Crystal & Symmetry & Case & Functional & Result & experimental value \\
\hline
Ta24GaY7N48 & #8 & - & r²SCANh & computed electronic band gap E_g with SOC included 1.41 eV; mass density 10.47 g/cm³; decomposition energy (negative if stable) 86 meV atom⁻¹ & - \\
MgHgTe2 & R3m & gap: HSE06, wavelength: 589, thickness: 500 & HSE06 (with r²SCAN's spin-orbit coupling added) & computed electronic band gap E_g with SOC included 0.79 eV; computed E_g^dir − E_g (with SOC) 0.00 eV & - \\
Al24HgCa15O52 & #160 & - & hybrid DFT (HSE06) & computed electronic band gap E_g with SOC included 4.81 eV & - \\
YIn7Sb24S48 & Cm & - & HSE06+D3 & computed electronic band gap E_g with SOC included 1.80 eV; mass density 4.54 g/cm³; decomposition energy (negative if stable) 123 meV atom⁻¹ & - \\
Ca7SrGe16O40 & #8 & - & r²SCANh & computed electronic band gap E_g with SOC included 4.71 eV; mass density 5.19 g/cm³; decomposition energy (negative if stable) 7 meV atom⁻¹ & - \\
ZrSe15O32 & Cm & - & HSE06+D3 & computed electronic band gap E_g with SOC included 4.77 eV; mass density 4.33 g/cm³; decomposition energy (negative if stable) 47 meV atom⁻¹ & - \\
ZnCd7Te8 & #216 & - & hybrid DFT (HSE06) & computed electronic band gap E_g with SOC included 1.31 eV & - \\
Ti7Pb8GeO32 & #42 & - & hybrid DFT (HSE06) & computed electronic band gap E_g with SOC included 2.60 eV; mass density 7.48 g/cm³; decomposition energy (negative if stable) 97 meV atom⁻¹ & - \\
Al15Si8SbSe8 & #5 & - & r²SCANh & computed electronic band gap E_g with SOC included 1.41 eV; mass density 3.05 g/cm³; decomposition energy (negative if stable) 134 meV atom⁻¹ & - \\
2H-tungsten diselenide & - & temperature: 300, carriers: holes, doping: 19 & r²SCAN's bands with HSE06's correction to the gap (with spin-orbit coupling) & computed electronic band gap E_g with SOC included 1.43 eV & band gap 1.2 eV (2H) \\
Al8In8Zn7CdO32 & #42 & - & r²SCANh & computed electronic band gap E_g with SOC included 3.09 eV; mass density 5.70 g/cm³; decomposition energy (negative if stable) 98 meV atom⁻¹ & - \\
BeZn7Hg8S16 & #1 & - & r²SCANh & computed electronic band gap E_g with SOC included 1.44 eV; mass density 6.06 g/cm³; decomposition energy (negative if stable) 63 meV atom⁻¹ & - \\
Ga15YAs12P4 & #160 & - & r²SCANh & computed electronic band gap E_g with SOC included 1.66 eV; mass density 4.95 g/cm³; decomposition energy (negative if stable) 78 meV atom⁻¹ & - \\
Be16Hg16OTe31 & #5 & - & HSEsol & computed electronic band gap E_g with SOC included 1.52 eV; mass density 7.04 g/cm³; decomposition energy (negative if stable) 63 meV atom⁻¹ & - \\
Sc7Ag8YBa16O32 & #139 & - & hybrid DFT (HSE06) & computed electronic band gap E_g with SOC included 3.11 eV & - \\
Sn15TiS32 & #166 & - & r²SCANh & computed electronic band gap E_g with SOC included 1.82 eV; mass density 4.23 g/cm³; decomposition energy (negative if stable) 17 meV atom⁻¹ & - \\